DFT results

r2SCAN meta-GGA predicts that ordered Mg₀.₅Zn₀.₅O (#31) has a volume of 12.3 Å³ per atom.
r2SCAN meta-GGA predicts that a neutral Ga-site vacancy (site 6 of 6) in Ga₆P₅As (#8) (36-atom cell) (remark: doubtful) has a net spin moment of the cell of 0.331 μB and a largest spin moment on one atom of 0.038 μB.
DFT (PBEsol) gives PtZrSi₂ (100) (#31) (8.1 Å film) a work function of 4.21 eV.
DFT (PBEsol) predicts that Li4TaBiV2O12 (R3) has a theoretical band gap of 1.37 eV.
PBE+D3(BJ) gives antimony phosphate (#11) (remark: doubtful) a theoretical band gap of 3.97 eV.
PBEsol+D3(BJ) predicts that a neutral In vacancy (next to 1 P and 3 Sb) in In2GaP2Sb (P3m1) (24-atom cell, from the pure elements) (remark: doubtful: it includes the strain energy of another functional's geometry) has a formation energy of 1.41 eV.
DFT (PBE) predicts that ordered In₀.₂Ga₀.₈Sb (#160) has a volume of 31.3 Å³ per atom.
revPBE gives a nanosheet of Sn₂Zr₂S₄TeSe₃ a theoretical band gap of 0.00 eV.
As measured, VTe2 (P-3m1) has a work function of 4.7 eV (film, 1 layer, (001) face, 300 K, synchrotron photoemission). DFT-LDA predicts that a nanosheet of 2H-vanadium ditelluride (1 layer) has a work function of 5.31 eV.
DFT (PBE) predicts that ordered Ga₀.₂Al₀.₈Sb (112̄0) (#160) (8.8 Å film) has an electron affinity of 4.04 eV.
Experimentally, Pd3Co (phase not stated) has a saturation moment per atom of 0.84 μB. DFT (PBE) gives L12-ordered Pd₃Co a magnetic moment of 0.79 μB per atom.
In the lab, bulk ZrGeTe4 (Cmc21) shows a band gap of 0.5 eV (photoresponse onset). DFT (PBEsol) predicts that ZrGeTe₄ (110) (#36) (7.7 Å film) has a theoretical band gap of 0.58 eV.